rocksalt lithium chloride by AM05 → bulk modulus B0 31 GPa [measured: bulk modulus = 29.8 GPa (rocksalt, 298 K, isothermal, from compiled compressibilities)]
P-phase sodium niobate by B3LYP → average volume per atom 12 Å3/atom [measured: volume = 11.88 Å³/atom (diffraction)]
CeCoIn5 in P4/mmm, No. 123 by revPBE → bulk modulus B0 60 GPa [measured: bulk modulus = 78.2 GPa (tetragonal HoCoGa5 type, powder, 295 K, high-pressure x-ray diffraction)]
rutile cobalt(II) fluoride by B3LYP → Co spin magnetic moment ms 2.64 Bohr magnetons [measured: ordered moment = 2.57 μB (rutile, powder, for Co, neutron diffraction)]
Fe2Mo3O8 in P63mc, No. 186 by r2SCAN → average volume per atom 11 Å3/atom [measured: volume = 11.16 Å³/atom (diffraction)]
A15 Zr3Au in Pm-3n, No. 223 by optB88-vdW → lattice constant a 5.506 Å [measured: a = 5.482 Å (A15)]
Ba2CuTeO6 in C2/m, No. 12 by BEEF-vdW (remark: it relaxed far from the starting structure) → Cu spin magnetic moment ms 0.54 Bohr magnetons
barite-type lead sulfate, structure from r2SCAN relaxation by RPA → energy of cohesion 4.16 eV atom⁻¹ [measured: cohesive energy = 2390.4 kJ/mol (298.15 K, atomisation enthalpy at 298 K)]
cubic spinel cadmium indate by revPBE → calculated Eg 0.9 eV
full-Heusler Ru2MnSi by BEEF-vdW (remark: in its own antiferromagnetic order) → magnetization M 0.0 Bohr magnetons per atom
silver iodate in Pca21, No. 29, cell and ions relaxed in r2SCAN+rVV10 by r2SCAN+rVV10 with independent particles and HSE06's gap, where absorption reaches 1 per μm (remark: by direct transitions alone, 0.14 eV above the indirect gap) → calculated opt. band gap 3.97 eV [measured: band gap = 3.4 eV (approximate value)]
Rb2Zn3(SeO3)4 in P21/c by HSE06 → lattice constant a 14.175 Å, unit-cell parameter b 7.256 Å, lattice parameter c 15.082 Å, unit-cell angle β 95.15 deg